Computed values

compound, symmetry, case, method, remark, result, observed
Zr2OsAl3, "P63/mmc, #194", -, r²SCAN, -, average volume per atom 17.1 A^3/atom, -
rhombohedral Y2Fe17, R-3m, -, r²SCAN, -, net spin moment 2.26 Bohr magnetons per atom, "saturation moment per atom 1.768 μB (powder, 4.2 K, vibrating sample magnetometer)"
Mg3Te2Se, "Cc, #9", -, HSEsol, -, calculated energy band gap 3.13 eV, -
inverse Heusler Fe2CoSi, "F-43m, #216", -, r²SCAN, -, shear modulus of elasticity 111 GPa; Young's modulus E 285 GPa, -
TaCr2, "Fd-3m, #227", -, PBEsol, -, net spin moment 0.00 Bohr magnetons per atom, -
Cs3Li2GeAsP2, "Cmcm, #63", -, rev-vdW-DF2, -, average volume per atom 30.0 A^3/atom, -
Cr7Se12, "C2/m, #12", -, r²SCAN, -, shear modulus of elasticity 29 GPa; Young's modulus E 72 GPa, -
Gd3NSe3, Pnma, (001) surface, r2SCAN+rVV10, -, surface energy γ 0.61 J/m2, -
BaLaTiN3, "C2/c, #15", -, r²SCAN, -, net spin moment 0.00 Bohr magnetons per atom, -
ZnGeS2, "P-3m1, #164", -, r2SCAN+rVV10, -, calculated energy band gap 0.71 eV, -
sigma-phase W2Os, -, "(110) surface, slab: large", r²SCAN, -, H2O adsorption energy (r2SCAN) -1.19 eV; NH3 adsorption energy (r2SCAN) -1.64 eV; r2SCAN adsorption energy difference (H2O minus NH3) 0.45 eV, -
NdSbO4, "C2/c, #15", (010) surface, r²SCAN, -, cation-site NH3 adsorption energy -1.16 eV, -
LaInAs, "P4/nmm, #129", -, "r2SCAN+rVV10, with faces that a learned potential relaxed and DFT didn't", -, E_form of a 5 nm particle from MLFF-relaxed slabs not re-relaxed in DFT -0.986 eV/atom, -
Cs3Sc7Zr3S15, "Cm, #8", (20-3) surface, r²SCAN, may be polar, surface energy γ 0.50 J/m2, -
KNaGe2O3, "R32, #155", -, r²SCAN, -, ρ 3.56 g/cc; decomposition energy ΔE_d (compound minus competing phases) 86 meV per atom; cohesive energy 4.18 eV/atom, -
Na3CuTa3NbO12, "R3, #146", -, r²SCAN, -, net spin moment 0.00 Bohr magnetons per atom, -